* TiMoN$_{2}$ in P$\bar{3}$m1, (10$\bar{1}$0) surface, 9.8 Å thick layer: revPBE density of states within about 0.2 eV of the Fermi energy 0.469 states/eV per atom
* PtNi$_{2}$ in I4/mmm, (110) surface, 5.6 Å thick layer: PBEsol density of states within about 0.2 eV of the Fermi energy 1.720 states/eV per atom, spin polarization near E$_{F}$ -56.38 %, highest spin moment of any atom 0.778 Bohr magnetons
* MgSc$_{2}$Ga$_{2}$ in P4/mbm: r²SCAN density of states within about 0.2 eV of the Fermi energy 0.627 states/eV per atom
* ordered W$_{0.5}$Mo$_{1.5}$N in Imm2: PBE density of states within about 0.2 eV of the Fermi energy 0.543 states/eV per atom
* FeSbAs in Pmn2$_{1}$, (100) surface, 7.5 Å thick layer: LDA (remark: doubtful) density of states within about 0.2 eV of the Fermi energy 0.838 states/eV per atom
* ZnSnBi$_{2}$ in R3m, (11$\bar{2}$0) surface, 9.2 Å thick layer: PBE+D3(BJ) (remark: doubtful) density of states within about 0.2 eV of the Fermi energy 0.162 states/eV per atom
* Li2CuO2 in Immm: LDA density of states within about 0.2 eV of the Fermi energy 0.196 states/eV per atom, spin polarization near E$_{F}$ -4.96 %, highest spin moment of any atom 0.485 Bohr magnetons [measured: ordered moment = 0.96 μB (orthorhombic Immm, for Cu, powder neutron diffraction)]
* MnGe in P2$_{1}$3, (001) surface, 4.8 Å thick layer: PBE density of states within about 0.2 eV of the Fermi energy 0.720 states/eV per atom, spin polarization near E$_{F}$ -22.26 %, highest spin moment of any atom 2.885 Bohr magnetons
* CoAuIn$_{4}$ in R$\bar{3}$m: PBE density of states within about 0.2 eV of the Fermi energy 0.601 states/eV per atom
* CuAlTe2 in R-3m: PBEsol density of states within about 0.2 eV of the Fermi energy 0.479 states/eV per atom, mean Fermi velocity ⟨v$_{F}$⟩ 5.922 10⁵ m/s
* WMoSi4 in C2/m, (100) surface, 15.8 Å film: PBE density of states within about 0.2 eV of the Fermi energy 0.310 states/eV per atom
* theta-TaN in P-6m2, (11-20) surface, 10.2 Å film: PBEsol density of states within about 0.2 eV of the Fermi energy 0.417 states/eV per atom
* GdCuAs2 in P4/nmm: r²SCAN density of states within about 0.2 eV of the Fermi energy 0.221 states/eV per atom, highest spin moment of any atom 7.023 Bohr magnetons
* SrPd$_{2}$Ge$_{2}$ in I4/mmm, (100) surface, 6.6 Å thick layer: PBEsol density of states within about 0.2 eV of the Fermi energy 0.462 states/eV per atom
* Ru$_{3}$Al in Immm, (010) surface, 4.3 Å thick layer: optB88-vdW density of states within about 0.2 eV of the Fermi energy 1.095 states/eV per atom
* 2H-TaS$_{2}$ in P6$_{3}$/mmc, free-standing 2D crystal, 1L: r2SCAN+D3(BJ) density of states within about 0.2 eV of the Fermi energy 0.759 states/eV per atom